VZrS2Se2 (space group No. 187), at the lattice parameters of MoVS2Se2 by HSEsol → calculated energy band gap 0.00 eV
O (space group Pnnm) by HSE06+D3(BJ) → calculated energy band gap 6.07 eV
SnCdO3 (space group No. 167), biaxially strained by +2% in the (0001) plane, cell otherwise fixed by DD-r²SCANH → calculated energy band gap 2.54 eV; vs measured: unstrained SnCdO3 (Pnma): band gap 3.0 eV (powder)
ordered Sn0.5Si0.5O2 (space group No. 149), biaxially strained by +3% in the (0001) plane, cell otherwise fixed by vdW-DF-cx → calculated energy band gap 2.18 eV
Y2C3N6 (space group C2/m), -2.4% biaxial strain in the (001) plane by DFT (r2SCAN) → calculated energy band gap 2.67 eV
Sc2AlCo3 (space group R-3m) by hybrid DFT (HSE06) (remark: doubtful: it relaxed to a cell whose proportions differ from the given one's by over 8%) → calculated energy band gap 0.00 eV
Tl4Ga3InSe8 (space group No. 156) by HSE06+D3(BJ) → calculated energy band gap 0.49 eV
BaIr2Ga5 (space group Immm), +4.5% shear strain between [001] and [100] by DFT (PBEsol) → calculated energy band gap 0.00 eV
TiBaP2 (space group No. 166) by r²SCAN+SOC → calculated energy band gap 0.00 eV
C8H8OSe2 (space group No. 2) by HSE06+D3 → calculated energy band gap 2.57 eV
C10H10Br2N2 (space group No. 2), at 1 GPa by DFT-LDA → calculated energy band gap 0.95 eV
HAlSO5 (space group No. 15) by PBEsol+D3(BJ) → calculated energy band gap 6.10 eV
Al2InAg3Se6 (space group No. 82) by hybrid DFT (HSE06) → calculated energy band gap 1.81 eV
GaAuS2 (space group No. 122), at the lattice parameters of AgGaS2 by hybrid DFT (HSE06) → calculated energy band gap 1.04 eV
hexagonal Re2U, uniaxial strain ∥ [0001]: +3%, transverse dimensions constant by rMS-RPBEl → calculated energy band gap 0.00 eV
ordered W0.5Mo0.5Pt (space group No. 65) by DFT (PBEsol) → calculated energy band gap 0.00 eV
Ag2FeCuAs2O8 (space group P-4) by DFT (r2SCAN) → calculated energy band gap 0.00 eV
Al3Au3Zr2Sc (space group No. 38), (001) plane strained biaxially by -1% by rSCAN → calculated energy band gap 0.00 eV
TaScMg (space group No. 107), at the lattice parameters of MgScZr by HSEsol → calculated energy band gap 0.00 eV
PtF4 (space group No. 109), +1.5% uniaxial strain parallel to [110] by DD-RSH-CAM → calculated energy band gap 5.43 eV
SnPb2Si13 (space group P-42m) by hybrid DFT (HSE06) → calculated energy band gap 0.28 eV
CrTiWC3 (space group No. 187), P-6m2 ordering, 0% unlike pairs by hybrid DFT (HSE06) → calculated energy band gap 0.00 eV
Cr2ThGe2 (space group No. 139), at 2.5 GPa by DFT (r2SCAN) → calculated energy band gap 0.00 eV
CoVAl (space group I4mm), on the lattice of CoFeAl by DFT (PBEsol) → calculated energy band gap 0.00 eV